First-principles data

Calculations on MgSiO3 (R-3c) with PBEsol+D3(BJ) yield a ΔE$_f$ of -2.73 eV per atom. As measured, MgSiO3 (phase not stated) has a formation enthalpy of -369.89 kcal/mol (298.15 K).
With r2SCAN meta-GGA, we obtain for CsCl-type RuHf a ΔE$_f$ of -0.86 eV per atom. In the lab, RuHf (Pm-3m) shows a formation enthalpy of -183.6 kJ/mol (calorimetry).
With DFT-LDA, we obtain for IrRu (P$\bar{6}$m2) a ΔE$_f$ of -0.03 eV per atom.
Calculations on ordered GaP$_{0.75}$As$_{0.25}$ (R3m) with DFT-LDA yield a ΔE$_f$ of -0.38 eV per atom.
With DFT (PBE), we obtain for MoHfN (P3m1) (remark: doubtful: it includes the strain energy of another functional's geometry) a ΔE$_f$ of -0.75 eV per atom.
With SevenNet-l3i5 (machine-learned potential), we obtain for AlGa$_2$Zr (Fm$\bar{3}$m) a ΔE$_f$ of -0.20 eV per atom.
Calculations on CuGaSe2 (R-3m) with MACE-MPA-0 (machine-learned potential) yield a ΔE$_f$ of -0.22 eV per atom. Experiment gives CuGaSe2 (I-42d) a formation enthalpy of -316.6 kJ/mol.
With PBE+rVV10L, we obtain for ordered Nb$_{0.5}$Ta$_{0.5}$W (P4/mmm) a ΔE$_f$ of -0.07 eV per atom.
With DFT (PBE), we obtain for Sc$_4$SeN$_3$ (Pm$\bar{3}$m) a ΔE$_f$ of -1.41 eV per atom.
Calculations on ZnBeS$_2$ (P$\bar{4}$m2) with SCAN yield a ΔE$_f$ of -1.10 eV per atom.
With PET-MAD-S 1.6 (machine-learned potential), we obtain for TaV2N3 (P-6m2) a ΔE$_f$ of -1.34 eV per atom.
Calculations on D019 Ti3In (P63/mmc) with BLYP (remark: doubtful: it includes the strain energy of another functional's geometry) yield a ΔE$_f$ of -0.04 eV per atom.
Calculations on ScGaN2 (R3m) with DFT (PBEsol) yield a ΔE$_f$ of -1.09 eV per atom.
With DFT (PBEsol), we obtain for PbBa$_3$Se$_4$ (Pm$\bar{3}$m) a ΔE$_f$ of -1.65 eV per atom.
With DFT (PBE), we obtain for Pb$_2$MgS$_2$Se (I4/mmm) a ΔE$_f$ of -0.75 eV per atom.
Calculations on ordered W$_{0.875}$Mo$_{0.125}$ (Pm$\bar{3}$) with DFT (PBEsol) yield a ΔE$_f$ of 0.10 eV per atom.